First-principles data

Zr2Ag (I4/mmm), at 4.5 GPa by MEAM (force field) (remark: doubtful: it relaxed to a cell whose proportions differ from the given one's by over 8%) => cell volume per atom 20.4 Å³/atom [measured: Zr2Ag (I4/mmm) at ambient pressure: volume 21.08 Å³/atom (diffraction)]
Zr5Al2C3 (R-3m), +1% biaxial strain in the (0001) plane by PET-MAD-S 1.6 (machine-learned potential) => cell volume per atom 16.8 Å³/atom
CaPt2Cd (Fm-3m) by DFT-PBEsol => cell volume per atom 18.3 Å³/atom
Mo₂S₃Te (P6̄m2, hexagonal), ordering with P3m1 symmetry, 15% of pairs unlike by MACE-MPA-0+D3(BJ) (machine-learned potential) => cell volume per atom 19.0 Å³/atom
Fe4Ni (Fmmm), +1% biaxial strain in the (001) plane by DFT-PBEsol => cell volume per atom 11.0 Å³/atom
Cd₂Zn₃MgO₆ (Cm, monoclinic), -2% isotropic strain within the (100) plane by PW91 => cell volume per atom 13.5 Å³/atom
InAu₃Sb (P2/m, monoclinic), ε_[001] = +3%, uniaxial by DFT-PBEsol => cell volume per atom 21.6 Å³/atom
MoWCr₂N₄ (P3m1, trigonal), +0.8% isotropic strain within the (0001) plane by DFT (LDA) => cell volume per atom 8.9 Å³/atom
B1 LaAs by DFT-PBEsol => cell volume per atom 28.5 Å³/atom [measured: volume 28.72 Å³/atom (diffraction)]
SnGe2O6 (C222) by rigid-ion Morse (force field) => cell volume per atom 19.2 Å³/atom
Nb2CN (P4/nmm), -0.8% uniaxial strain along [001] by PET-OMAD-S (machine-learned potential) => cell volume per atom 10.8 Å³/atom
MoP (P6̄m2, hexagonal), -0.8% isotropic strain within the (0001) plane by WC => cell volume per atom 14.1 Å³/atom [measured: unstrained MoP (P-6m2): volume 14.35 Å³/atom (diffraction)]
GeYInSe₄ (I4̄m2, tetragonal) by MACE-MPA-0 (machine-learned potential) => cell volume per atom 25.9 Å³/atom
CuInO2 (P4mm), at 4 GPa by DFT-PBE => cell volume per atom 12.0 Å³/atom [measured: CuInO2 (R-3m) at ambient pressure: volume 13.60 Å³/atom (diffraction)]
BiSbSeTe₂ (Cm, monoclinic), +4.5% isotropic strain within the (001) plane by r2SCAN+D3(BJ) => cell volume per atom 33.7 Å³/atom
MoGe (P2₁3, cubic) by DFT-PBE => cell volume per atom 15.6 Å³/atom
InGaO3 (R3) by DFT-PBEsol => cell volume per atom 11.9 Å³/atom [measured: InGaO3 (P63/mmc): volume 11.42 Å³/atom (diffraction)]
AuCuSn2 (P-3m1) by DFT-PBEsol => cell volume per atom 20.3 Å³/atom
TaNbV2O10 (Pm) by DFT-PBE => cell volume per atom 16.1 Å³/atom
Mg3Zn3S5Se (P3m1), -2.25% uniaxial strain along [11-20] by DFT-PBE => cell volume per atom 22.0 Å³/atom
Al₂GaInSb₄ (P4̄2m, tetragonal) by DFT-PBE => cell volume per atom 31.6 Å³/atom
4H-Ge by Tersoff (force field) => cell volume per atom 22.6 Å³/atom [measured: Ge (Fd-3m): volume 22.64 Å³/atom (298 K, diffraction)]
Au2InAs (Pmn21) by DFT (LDA) => cell volume per atom 19.4 Å³/atom
GaFe₂P (P2₁, monoclinic) by DFT-PBEsol => cell volume per atom 11.5 Å³/atom
SnGeSe₂ (Pmc2₁, orthorhombic), ε_[100] = -1%, uniaxial by rev-vdW-DF2 => cell volume per atom 25.3 Å³/atom
VTiO₄ (Pmn2₁, orthorhombic), +1.5% isotropic strain within the (001) plane by DFT-PBEsol => cell volume per atom 10.1 Å³/atom
Ga6N3P2As (P3m1), +2.4% biaxial strain in the (0001) plane by PET-OMat-S (machine-learned potential) => cell volume per atom 17.1 Å³/atom
SnVSe₄ (P3̄m1, trigonal), -1.2% isotropic strain within the (0001) plane by PBE+D3(BJ) => cell volume per atom 22.1 Å³/atom
CrVO4-type PVO₄ (Cmcm, orthorhombic), ε_[100] = -1.2%, uniaxial by DFT-PBE (remark: not the ground state) => cell volume per atom 11.1 Å³/atom [measured: unstrained PVO4 (Cmcm): volume 10.65 Å³/atom (diffraction)]
FeInSe₂ (I4/mcm, tetragonal) by MACE-MPA-0 (machine-learned potential) => cell volume per atom 24.0 Å³/atom
Li₆PAs (P4/mmm, tetragonal) by PET-OMAD-S (machine-learned potential) => cell volume per atom 14.3 Å³/atom
NbCrPbCaO₆ (F4̄3m, cubic) by DFT-PBE => cell volume per atom 12.4 Å³/atom